## ZnCu2I4 (Fmm2)
PBEsol results
remark: doubtful: it relaxed to a cell whose proportions differ from the given one's by over 8%
calculated band-gap energy: 1.6 eV
experiment: ZnCu2I4 (I-42m): band gap = 3.1 eV (film, optical absorption)

## PbGe3Se2Te2 (Fmm2), using the Sn3PbSe2Te2 cell parameters
HSE06 results
calculated band-gap energy: 1.0 eV

## BiSr2SbO4BrCl (Pm), at p = 4 GPa
HSE12s results
calculated band-gap energy: 4.5 eV

## delafossite CuAlO2 (R-3m), +1% uniaxial strain along [0001]
mTASK results
calculated band-gap energy: 2.5 eV